Calculated properties

MgCdZn<sub>2</sub>O<sub>4</sub> (space group No. 38), applied [001]–[010] shear of +2.25%
functional: PBE0@PBE
computed E<sub>gap</sub>: 3.05 eV

SiO2 (space group Pna21), +3.6% uniaxial strain along [010], other dimensions held
functional: HSE06@PBE
computed E<sub>gap</sub>: 7.42 eV
measured: unstrained SiO2 (phase not stated): band gap = 9.0 eV (indirect)

calcite-type indium orthoborate, -1.5% equibiaxial strain in (0001), other strain components zero
functional: HSE06@PBE
computed E<sub>gap</sub>: 4.96 eV
measured: unstrained InBO3 (R-3c): band gap = 5.4 eV (powder)

9R Li (space group R-3m), +1% uniaxial strain along [0001]
functional: DFT (LDA)
computed E<sub>gap</sub>: 0.00 eV
measured: unstrained Li (R-3m): band gap = 0 eV (a metal, no gap)

ScAl3O6 (space group P-3m1)
functional: HSEsol
computed E<sub>gap</sub>: 5.76 eV

ordered In<sub>0.25</sub>Sc<sub>0.75</sub>N (space group No. 187)
functional: DFT-HSE06
computed E<sub>gap</sub>: 2.39 eV

MgLa<sub>2</sub>BiO<sub>6</sub> (space group No. 148), under 12 GPa
functional: DFT-r2SCAN
computed E<sub>gap</sub>: 0.00 eV

CdZn<sub>5</sub>S<sub>6</sub> (space group No. 156)
functional: DFT-PBEsol
computed E<sub>gap</sub>: 1.56 eV